Calculated properties

| crystal | case | functional | mean electron mass [m_e] | observed |
|---|---|---|---|---|
| cuprite (dicopper oxide) | at 4 GPa | LDA | 0.86 | Cu2O (cuprite, Pn-3m) at ambient pressure: electron mass = 1 m_e (single crystal, 1.2 K, magneto-absorption up to 32 T with exciton level fit) |